Q: What does r²SCAN+D4 give for Si6As8Se3 in No. 156?
A: The rigidity modulus is 20 GPa and the Young's modulus is 49 GPa.

In experiments on B2S3 (P21/c), the volume is 20.04 Å³/atom (diffraction).
Task: estimate the HSE06+D3 result for boron sulfide (B2S3) in No. 36.
Answer: cell volume per atom 15 Å³/atom

Q: What does HSEsol give for AgAuBr2 in No. 12?
A: The high-frequency dielectric constant is 4.42, the lowest optical phonon frequency at Γ is 35 cm-1 and the highest zone-centre phonon wavenumber with the longitudinal-optical (LO) correction is 248 cm-1.

Q: What does r²SCAN give for CuAl3Se in No. 164?
A: The bulk modulus B0 is 40 GPa.

Task: estimate the linear response in r²SCAN result for SrCu2Be in No. 166.
Answer: electron-phonon coupling strength 0.44

Q: What does r²SCAN give for ordered Ge0.5Si0.5P in No. 160?
A: The cell volume per atom is 22 Å³/atom.

Q: What does r²SCAN give for Hf2RhIr in No. 225?
A: The cell volume per atom is 17 Å³/atom.

Task: estimate the r²SCAN result for LiSr2La3Al2Ta2O15 in No. 167.
Answer: cell volume per atom 12 Å³/atom

Q: What does r²SCAN give for AgZn3 in No. 25?
A: The bulk modulus B0 is 101 GPa.

Q: What does r²SCAN+U give for AgCuO2 in C2/m?
A: The rigidity modulus is 18 GPa and the Young's modulus is 50 GPa.

Task: estimate the Boltzmann equation in PET-OMat, on a structure that the potential relaxed and DFT didn't result for GaVO3 in No. 2 (temperature: 300) (remark: without scattering by spins).
Answer: average lattice thermal conductivity at 300 K from the Boltzmann transport equation with a machine-learned potential 20.75 W/m·K, largest eigenvalue of the κl tensor at 300 K (MLIP + BTE) 31.48 W/m·K, lattice contribution to the thermal conductivity at 300 K, minimized over direction (Boltzmann equation, ML interatomic potential) 13.90 W/m·K, lattice thermal conductivity anisotropy ratio κ_max/κ_min at 300 K (BTE, machine-learned potential) 2.26, isotropic average of κl at 300 K in the absence of isotopic disorder (MLFF-based Boltzmann transport calculation) 20.97 W/m·K and κph(300 K) along a from Boltzmann transport with a machine-learned force field 31.47 W/m·K

Q: What does r²SCAN give for CuAg2Ge2Si3P6 in No. 121?
A: The crystal density is 4.48 g/cm3, the E_compound − E_competing phases is 36 meV per atom and the cohesive energy is 3.84 eV atom⁻¹.

Q: What does r²SCAN+rVV10 give for Se8S(011) surface in No. 13?
A: The surface energy is 0.2 J/m².

Task: estimate the r²SCAN+rVV10 result for Lu3As2Se in No. 139.
Answer: cell volume per atom 22 Å³/atom

Task: estimate the G0W0 with spin-orbit coupling result for ordered Sr2Ge0.5Si0.5B2O7 in No. 81.
Answer: calculated VBM–CBM gap 7.6 eV

Q: What does HSE06 give for CuGaSnTe4 in No. 82?
A: The calculated smallest direct gap is 1.26 eV, the crystal density is 5.70 g/cm3 and the E_compound − E_competing phases is 7 meV per atom.

Q: What does GGA-PBEsol give for MgCuBe4 in No. 216?
A: The E_form is 0.0 eV atom⁻¹.

Task: estimate the Boltzmann equation in the hybrid HSE06+D3 result for InC3Te in R-3m (temperature: 300) (remark: without scattering by electrons).
Answer: mean phonon thermal conductivity at 300 K from Boltzmann transport with the HSE06 hybrid functional 110.25 W/m·K, lattice thermal conductivity along the least conductive direction at 300 K (BTE, HSE06) 1.24 W/m·K and max-to-min anisotropy ratio of the phonon thermal conductivity at 300 K from HSE06 BTE calculations 133.35

Task: estimate the r²SCAN+rVV10 result for Er3BiMgSe3 in No. 221.
Answer: crystal density 8.15 g/cm3, E_compound − E_competing phases 150 meV per atom and density of states at the Fermi level 0.34 per eV per atom

Q: What does perturbation theory (r²SCAN) give for cubic scandium oxide (temperature: 900, bands: hse06, carriers: electrons, doping: 19)?
A: The electronic contribution to the dielectric constant as entered in AMSET is 4.3.

Task: estimate the r²SCAN+U result for Ti3Ta2V4WO20 in Cm.
Answer: cell volume per atom 12 Å³/atom

Task: estimate the HSE06 result for Sr6PbFe4O10Br4Cl2 in No. 115 (remark: without spin-orbit coupling).
Answer: valence band complexity factor Nv*K* from HSE06 2.3, HSE06 hole effective mass along the lightest direction 0.33 m0, minimum same-k energy spacing between the topmost valence band and the next near the valence band maximum in HSE06 1.14 eV, assured hole Fermi surface complexity factor (HSE06) 2.3 and assured m*_DOS,h (HSE06) 0.87 m0

Q: What does r²SCAN give for Cs2RbSrSiS4Br in No. 14?
A: The E_form is -1.7 eV atom⁻¹.

Q: What does AMSET without the carriers' screening of phonons (r²SCAN's bands fitted to HSE06's, with spin-orbit coupling) give for BaSn5S6 in P21 (temperature: 600, bands: hse06, carriers: holes, doping: 19)?
A: The AMSET thermopower at 600 K for 10¹⁹ cm⁻³ hole doping is 459 μV K⁻¹, the p-type PF_max (AMSET, 600 K) is 4.0 μW/(cm K²), the (S²σ)_max for hole doping along the highest-PF axis (AMSET, T = 600 K) is 6.6 μW/(cm K²), the ratio of the maximum p-type power factor along the best axis to the worst-axis power factor at the same carrier concentration (AMSET, 600 K) is 2.9 and the peak p-type ZT at 600 K with an assumed lattice thermal conductivity is 0.22.